MnFeS$_{2}$ in P$\bar{4}$m2 by rev-vdW-DF2+SOC (remark: doubtful: the run may have ended in a false, metastable or unconverged electronic or spin state) -> density of states within about 0.2 eV of the Fermi energy 1.200 states/eV per atom, largest single-site spin moment (m$_{max}$) 0.956 Bohr magnetons, max. abs. orbital moment on a single atom 0.020 Bohr magnetons
Hf$_{2}$CrMn in Fm$\bar{3}$m, uniaxially strained by -1% along [111] by HSE -> net spin moment 0.73 μB per atom
β-cristobalite silicon dioxide in I$\bar{4}$2d, +2.4% biaxial strain parallel to (100) by HSE -> CBM effective mass 0.58 mₑ; vs experimental value: SiO2 (amorphous): electron mass = 0.5 m_e (film, tunnelling effective mass, thermally grown thin oxide, Fowler-Nordheim tunnelling)
Sc$_{3}$Co$_{2}$Zn in P4/mmm by HISS -> calculated band-gap energy 0.00 eV
Rh$_{3}$Co$_{4}$Ni in Pm, +6.75% shear, axes [100] and [010] by BEEF-vdW -> density of states within about 0.2 eV of the Fermi energy 1.318 states/eV per atom, spin polarization P close to the Fermi level -27.48 %, largest single-site spin moment (m$_{max}$) 1.835 Bohr magnetons
La$_{2}$Pd$_{3}$PtAgGa$_{3}$ in Cm, under biaxial strain of -3% in the (001) plane, other dimensions fixed by r²SCAN (remark: doubtful: it relaxed to a cell whose proportions differ from the given one's by over 8%) -> density of states within about 0.4 eV of the Fermi energy 0.542 states/eV per atom, E(ε) − E(0) 26.52 meV per atom, average of the two in-plane principal stresses (tension taken as positive) -7.358 GPa
KLuO$_{2}$ in P6$_{3}$/mmc, 20 GPa by PBEsol0 -> calculated direct gap E$_{g}$,dir 6.578 eV
Sr$_{3}$TiFe$_{2}$O$_{9}$ in P4/mmm, uniaxially strained by +1.6% along [110] by GGA-PBEsol -> net spin moment 0.44 μB per atom
LaCuS$_{2}$ in P6$_{3}$/mmc by HSE -> volumetric mass density 3.734 g/cc, mean NN distance 2.326 Å, lattice parameter along the a axis 4.412 Å, lattice constant c 14.06 Å, first-shell ⟨d⟩ at the S site 2.136 Å; vs experimental value: LaCuS2 (monoclinic, P21/c): density = 5.29 g/cm³ (single crystal, directly measured density)
TaSSe, sheet, +3% uniaxial strain along a shortest lattice vector, other dimensions held by r²SCAN -> mean NN distance 2.513 Å, vertical distance between the top and bottom atoms 3.173 Å, shortest center-to-vertex distance in the Se coordination polyhedron 2.601 Å, longest Se–neighbour distance in the first coordination sphere 2.625 Å
K$_{3}$Nb$_{2}$S$_{11}$ in C2/c by r²SCAN (remark: doubtful: the differences between the cells may be largely numerical noise or rounding) -> CBM effective mass 4.43 mₑ
C16H8N2 in P-1, at 1 GPa by DD-PBE0 -> calculated direct gap E$_{g}$,dir 2.990 eV
Li2TaNbO6 in Imm2 by r²SCAN -> ΔH$_{f}$ -2.81 eV atom⁻¹
In4Al3NSb6 in R3m by GGA-PBEsol -> ΔH$_{f}$ 0.07 eV atom⁻¹
BeCaO2 in I-42d, +1.5% biaxial strain in the (001) plane, other dimensions held by vdW-DF3-opt1 -> E(ε) − E(0) 5.268 meV per atom, average of the two in-plane principal stresses (tension taken as positive) 5.758 GPa
Ti$_{6}$IrCo in I4/mmm by GGA-PBEsol -> net spin moment 0.08 μB per atom
MoPtPdCu in F$\bar{4}$3m by PET-OMat-S (machine-learned potential) -> frequency of the lowest Γ-point optical mode (negative values denote imaginary frequencies) 104.3 cm^-1
WCu$_{8}$ in I4/mmm by BEEF-vdW -> ΔH$_{f}$ 0.21 eV atom⁻¹
KTlO in C2/m, +1.6% uniaxial strain along [100] by HSE12s -> calculated band-gap energy 1.81 eV
W$_{5}$Mn$_{3}$ in I4/mmm by r²SCAN (remark: doubtful) -> frequency of the lowest Γ-point optical mode (negative values denote imaginary frequencies) 114.2 cm^-1
MnPt$_{3}$Ni$_{4}$ in P4/mmm by HSE (remark: not the ground state) -> calculated band-gap energy 0.00 eV
Cr5AlSi4 in P4/mmm by PET-OMat-S (machine-learned potential) -> volume per atom 12.5 Å3/atom
rock-salt indium(III) phosphide by r²SCAN -> volume per atom 20.7 Å3/atom; vs experimental value: InP (F-43m): volume = 25.03 Å³/atom (diffraction)
H$_{3}$S$_{2}$ in P1 by B3LYP -> calculated band-gap energy 5.06 eV
Rb3NaAu2P2 in Pm by r²SCAN+D3(BJ) -> calculated direct gap E$_{g}$,dir 1.077 eV
CaLaPTe in R3m by GGA-PBEsol -> lattice parameter along the a axis 4.325 Å, lattice constant c 21.39 Å, volumetric mass density 4.853 g/cc, mean NN distance 2.986 Å
Co$_{4}$In$_{3}$Sn$_{3}$ in P2/c by PET-OMat-S (machine-learned potential) (remark: without LO-TO splitting) -> top zone-centre optical mode 232 cm^-1
TaNiPt in C2/m, +2% biaxial strain parallel to (001) by r²SCAN -> lattice parameter along the a axis 4.789 Å, unit-cell parameter b 8.407 Å, lattice constant c 8.998 Å, volumetric mass density 15.94 g/cc, mean NN distance 2.571 Å, shortest center-to-vertex distance in the Ta coordination polyhedron 2.495 Å
SnSb$_{3}$ in R$\bar{3}$m, uniaxially strained by +1% along [11$\bar{2}$0] by r²SCAN -> density of states within about 0.2 eV of the Fermi energy 0.286 states/eV per atom, E(ε) − E(0) 0.591 meV per atom, uniaxial stress (tension positive) 0.619 GPa
LiBa$_{4}$Ta$_{3}$O$_{12}$ in Im$\bar{3}$m by GGA-PBEsol -> frequency of the lowest Γ-point optical mode (negative values denote imaginary frequencies) -50.81 cm^-1, mean high-frequency relative permittivity 4.967, onset energy of strong light absorption (abs. coeff. 10/μm) 3.303 eV, optical reflectivity at a wavelength of 589 nm 17.59 %, index of refraction n for 589 nm light 2.445, extinction coefficient κ (λ = 589 nm) 0.000
W$_{3}$CrO$_{12}$ in Cm, +2% biaxial strain parallel to (001) by GGA-PBEsol -> E(ε) − E(0) 4.497 meV per atom, average of the two in-plane principal stresses (tension taken as positive) 3.329 GPa
La6SbPO6 in Cm by HSE -> ΔH$_{f}$ -3.02 eV atom⁻¹